- WMo3S7Se in P3m1, +1% biaxial strain in the (0001) plane: vdW-DF-C09 CBM effective mass 0.65 m_0
- half-Heusler TiPtGe: HSEsol calculated electronic band gap 1.7 eV
- LiAg₅Pb₂ in Pm, no. 6: DFT-PBE density of states N(E) averaged over approximately E_F ± 0.2 eV 0.271 states/eV per atom
- CdCl2-type nickel(II) chloride, biaxial ε_∥ = -3%, (0001) plane: B3LYP calculated electronic band gap 3.7 eV; vs experiment: unstrained NiCl2 (R-3m): band gap = 4.7 eV (single crystal, 100 K, photoconductivity)
- Mn₃Ni in Pm-3m, no. 221: DFT-PBE (remark: not the ground state; doubtful) density of states N(E) averaged over approximately E_F ± 0.2 eV 1.247 states/eV per atom
- ThCN in C2/m, no. 12: DFT (LDA) calculated electronic band gap 1.3 eV
- AlB2N2P in P3m1: DFT-r2SCAN atomic volume 9 Å3/atom
- rock salt zirconium nitride: SevenNet-0 (machine-learned potential) G_H 102.2 GPa, E_Hill 271.4 GPa, C11 467.1 GPa, C12 160.5 GPa, C44 77.50 GPa, Poisson's ratio from the Hill-averaged bulk and shear moduli 0.328; vs experiment: shear modulus = 160 GPa, Young's modulus = 510 GPa (fcc), C11 = 471 GPa (rock salt), C12 = 88 GPa (295 K, neutron scattering), C44 = 138 GPa (rock salt), Poisson's ratio = 0.25
- AuCuIn in P3m1: DFT-PBE density of states N(E) averaged over approximately E_F ± 0.2 eV 0.321 states/eV per atom, avg. Fermi velocity v_F 9.947 10⁵ m/s
- Cu₄BiAs in P4mm, no. 99: DFT-PBEsol crystallographic density D_x 9.595 g cm⁻³, mean NN distance 2.522 Å, lattice parameter along the a axis 3.912 Å, c 6.084 Å, average Bi-site bond length (9 nearest neighbors) 2.769 Å
- Na₂CrGe₃O₉ in P1, no. 1: DFT-r2SCAN net magnetic moment μ 0.1 μB per atom
- nickel monoaluminide (NiAl) in R-3m, no. 166, biaxial ε_∥ = -0.8%, (0001) plane: DFT-PBE density of states N(E) averaged over approximately E_F ± 0.2 eV 0.416 states/eV per atom, avg. Fermi velocity v_F 6.121 10⁵ m/s, ΔE vs. the undeformed cell 1.465 meV atom⁻¹, mean in-plane stress (negative in compression) -2.319 GPa
- ZrTiSi₂ in Pmn2₁, no. 31, biaxial ε_∥ = +2.4%, (001) plane: DFT-PBE density of states N(E) averaged over approximately E_F ± 0.2 eV 0.307 states/eV per atom, ΔE vs. the undeformed cell 15.92 meV atom⁻¹, mean in-plane stress (negative in compression) 6.616 GPa
- GeSi₁₁ in C2, no. 5, shear strain of +1.5% between the [100] and [010] directions: GFN1-xTB (tight binding) CBM effective mass 0.37 m_0
- NaAgSe in P4/nmm: DFT-PBEsol (remark: doubtful) G_H 17.47 GPa, E_Hill 45.80 GPa, C11 67.39 GPa, C12 23.23 GPa, C13 29.37 GPa, C33 65.25 GPa
- Sn₂GeTe₃ in P-3m1, no. 164: DFT-PBEsol lattice parameter along the a axis 4.336 Å, c 10.72 Å, crystallographic density D_x 6.592 g cm⁻³, mean NN distance 3.051 Å, shortest Ge nearest-neighbour distance 2.978 Å, maximum first-shell Ge–neighbour separation r_max 2.978 Å
- In3PAs2 in I-4m2: DFT-PBE bulk modulus K 52 GPa
- YFe₄Al₈ in I4/mmm, no. 139: RPBE net magnetic moment μ 0.4 μB per atom
- CaEu₂Al₃Si₃ in P6₃/mmc, no. 194: PBE+U atomic volume 23 Å3/atom
- FeNiO₂ in P3m1, no. 156, biaxial ε_∥ = -3.6%, (0001) plane: revPBE (remark: doubtful) net magnetic moment μ 1.5 μB per atom
- ZrSSe, isolated sheet, keeping the TiSSe lattice: HSEsol calculated electronic band gap 0.0 eV
- Pd₂SiGe in P2₁, no. 4, -1% [010] uniaxial strain: DFT-PBE calculated electronic band gap 0.0 eV
- Mo₄Se₄TeS₃ in Cm, no. 8, +3% [100] uniaxial strain: PBE+D3(BJ) atomic volume 20 Å3/atom
- In4As3Sb in Amm2: PBEsol+D3 atomic volume 30 Å3/atom
- tin diselenide (SnSe₂), isolated sheet: DFT-PBE (remark: without LO-TO splitting) highest optical phonon frequency at Γ 230 cm-1
- barium manganese arsenide (BaMn₂As₂) in I4/mmm, no. 139, biaxial ε_∥ = +1%, (001) plane: DFT-PBEsol strain along the (001) plane normal -0.951 %
- LaYAl2O6 in P4/mmm: HSEsol calculated min. direct gap 4.636 eV
- Ca2Cu in Pnma, +3.6% uniaxial strain along [100], other dimensions held: DFT-PBE density of states N(E) averaged over approximately E_F ± 0.4 eV 0.788 states/eV per atom
- Nb2Mo2Ge3Si5 in Amm2: MACE-MPA-0 (machine-learned potential) (remark: without LO-TO splitting) highest optical phonon frequency at Γ 354 cm-1
- MgGeO2 in Cm: DFT (LDA) atomic volume 11 Å3/atom
- orthorhombic lanthanum tantalate: DFT-PBE crystallographic density D_x 7.557 g cm⁻³, mean NN distance 2.040 Å, lattice parameter along the a axis 3.972 Å, lattice parameter b 14.99 Å, c 5.665 Å, average La-site bond length (7 nearest neighbors) 2.538 Å; vs experiment: a = 3.935, b = 14.757, c = 5.633 Å (diffraction, on the paper's own axes)
- MoC in P63/mmc: DFT-PBE E_f 0.0 eV per atom; vs experiment: MoC (phase not stated): formation enthalpy = -8.368 kJ/mol (298 K)